Simulation summary

Within SevenNet-l3i5 (machine-learned potential), cubic AlRu₂W (Fm3̄m) is found to have a bulk modulus of 245 GPa.

Within SevenNet-l3i5 (machine-learned potential), Rb2PdF6 (Fm-3m) (-2% biaxial strain in the (001) plane) is found to have a volume of 18 Å³ per atom. Experiment gives unstrained Rb2PdF6 (Fm-3m) a volume of 17.48 Å³/atom (diffraction).